r2SCAN predicts that CeSnO4 (P4/mmm) (superlattice period 1 + 1) has an electron band mass of 0.31 m_e.
r2SCAN gives InGa2Al2N5 (R3m) a directional harmonic mean hole mass ⟨1/mh*⟩⁻¹ of 0.670 m_e.
r2SCAN gives LaMg2Ag4 (I4/mmm) a crystallographic density Dx of 7.047 g cm⁻³, a mean nearest-neighbour distance of 2.841 angstrom, an a-axis length of 7.178 angstrom, a lattice parameter c of 5.661 angstrom and an average nearest-neighbor distance at the 20-coordinate La site of 3.544 angstrom.
SOGGA gives BaPd2Ag4 (I4/mmm) an elastic stiffness constant C33 of 178.3 GPa, an elastic stiffness constant C44 of 31.72 GPa and a νH of 0.356.
r2SCAN+SOC gives TiNbPd4 (Cmmm) a mean density of states in a window of roughly ±0.4 eV centred on EF of 0.472 states/eV per atom.
r2SCAN gives CsRbSbF5 (Amm2) a calculated energy gap of 5.33 eV.
MGGAC gives Sr2WMoO8 (I-4) a calculated energy gap of 4.71 eV.
LDA gives Al6MoWCo4 (I4/mmm) (remark: doubtful: it includes the strain energy of another functional's geometry) a formation energy from the elements of -0.43 eV atom⁻¹.
r2SCAN gives BaSc2Y (P4/mmm) a volume of 34.5 Å3/atom.
PBEsol gives SrAgPt2Sn (I-4m2) (same cell size and shape as SrMgPt2Sn) a mean density of states in a window of roughly ±0.2 eV centred on EF of 0.491 states/eV per atom, an intraband plasma frequency ωp (isotropic average) of 5.083 eV, an in-plane Drude plasma frequency of 5.219 eV, a free-carrier plasma energy in the c direction of 4.799 eV, a product of resistivity and electron mean free path, averaged over directions of 13.53 10⁻¹⁶ Ω m² and a basal-plane ρλ of 12.74 10⁻¹⁶ Ω m².
r2SCAN gives Y2PdCuAl4 (Amm2) a volume of 18.5 Å3/atom.
PBEsol predicts that SrO (P63mc) (same cell size and shape as BaO) has a calculated Eg (direct) of 2.232 eV. In experiments on SrO (Fm-3m), the smallest direct gap is 5.79 eV (at X, at an unstated temperature, by optical measurements, on a single crystal).